formula & space group & case & experimental value & method & remark & result \\
\hline
magnesium aluminium oxide & Cmmm & - & MgAl2O4 (Fd-3m): electronic permittivity = 3 (square of refractive index) & DFT-r2SCAN & - & electronic permittivity by r2SCAN 2.90 \\
SbTe3 & P1 & - & - & r2SCAN+rVV10 & - & density 6.15 g/cm³; energy above competing phases 22 meV/atom; cohesive energy 2.63 eV/atom \\
Si2As2O7 & P-3 & - & - & r2SCAN+rVV10 & - & net magnetic moment 0.00 μB per atom \\
V2SiSe5 & P21/m & - & - & DFT-r2SCAN & - & largest atomic moment 1.85 μB; magnetisation 0.26 T; lead of parallel spins over the best other order 1 meV per magnetic atom \\
Bi2Sb2Se3 & R-3m & - & - & HSE06 with spin-orbit coupling & - & band gap by HSE06 with spin-orbit coupling 0.11 eV; inversion energy by HSE06 (negative if inverted) -1.32 eV \\
barium lithium orthosilicate & P63cm & - & volume = 12.55 Å³/atom (298 K, diffraction) & DFT-HSE06 & - & volume 12.6 Å³ per atom \\
SnNb2O5 & P21/c & - & - & r2SCAN+rVV10 & the magnetic order is undecided & largest atomic moment 0.11 μB; magnetisation 0.02 T; size of the spin polarisation at Fermi level 46 % \\
VPt2Al3 & P21/m & - & - & DFT-r2SCAN & - & largest atomic moment 2.20 μB; magnetisation 0.00 T; size of the spin polarisation at Fermi level 0.00 %; lead of parallel spins over the best other order -28 meV per magnetic atom \\
Sc2ZrO5 & P-1 & - & - & DFT-r2SCAN & - & formation energy -3.75 eV per atom \\
MoB2O6 & P1 & - & - & DFT-r2SCAN & - & density 3.20 g/cm³; cohesive energy 6.19 eV/atom \\
Ta3CoB3 & Cmcm & - & - & DFT-r2SCAN & the magnetic order is undecided & net magnetic moment 0.00 μB per atom \\
Zn2TiMoN4 & Pm & - & - & DFT-r2SCAN & - & formation energy -0.62 eV per atom \\
Sr2B & P4/mmm & - & - & a learned potential, on a structure that the potential relaxed and DFT didn't & - & volume by a learned potential, on a structure that it relaxed and DFT didn't 38.25 Å³ per atom; formation energy by a learned potential, on a structure that it relaxed and DFT didn't 0.296 eV per atom; energy above rivals by a learned potential, on a structure that it relaxed and DFT didn't 488 meV per atom \\
nitratine (nitrate of soda) & - & - & shear modulus = 12 GPa (nitratine, single crystal, 298 K, isotropic average) & DFT-r2SCAN & - & shear modulus 16 GPa; Young's modulus 41 GPa \\
Ca4MgPdSi2 & I4/mcm & temperature: 300 & - & Boltzmann equation in PET-MAD, on a structure that the potential relaxed and DFT didn't & - & mean width of the phonons, as a share of their frequency, at 300 K by the Boltzmann equation in a learned potential 1.61 %; share of the lattice thermal conductivity that is tunnelling between modes at 300 K by the Boltzmann equation in a learned potential 10.59 %; share of the heat-carrying phonons' scattering that is by four-phonon collisions at 300 K by the Boltzmann equation in a learned potential 8.5 %; free path beyond which half of the heat is carried at 300 K by the Boltzmann equation in a learned potential 7.7 nm \\
cobalt(III) oxyfluoride & Pmn21 & - & - & DFT-r2SCAN & - & energy above competing phases 24 meV/atom \\